DFT results

monoclinic ordered InAl$_{0.5}$Ga$_{0.5}$O$_{3}$ (No. 8) by PBEsol (remark: without LO-TO splitting) => highest optical phonon frequency at Γ 755 cm-1
tetragonal MnP$_{2}$F$_{12}$ (No. 122) by PBE+U => atomic volume 13.9 Å³ per atom
orthorhombic ZrO$_{2}$ (No. 29), ε$_{biax}$ = -1% in the (001) plane by PET-OMAD-S (machine-learned potential) => atomic volume 11.1 Å³ per atom; vs experiment: unstrained ZrO2 (Pca21): volume 11.28 Å³/atom (diffraction)
orthorhombic NaScZr$_{2}$O$_{6}$ (No. 25) by SevenNet-l3i5 (machine-learned potential) => atomic volume 14.5 Å³ per atom
monoclinic Na$_{2}$MnSnTe$_{4}$ (No. 8), [010]–[100] shear strain: +1.8% by MACE-MPA-0 (machine-learned potential) => strain energy 0.192 meV/atom, stress in shear 0.113 GPa
ZnCdC2O6 (R-3) by r²SCAN+D3(BJ)-ATM => electron band mass 0.72 m0
cubic AgCuCoSn (No. 216), at p = 5 GPa by PBE (remark: doubtful) => largest local spin magnetic moment μ$_{spin}$ 0.511 Bohr magnetons
SnSi3CGe3 (Pm) by SCAN => DOS near E$_{F}$ (about ±0.2 eV) 0.119 states/eV per atom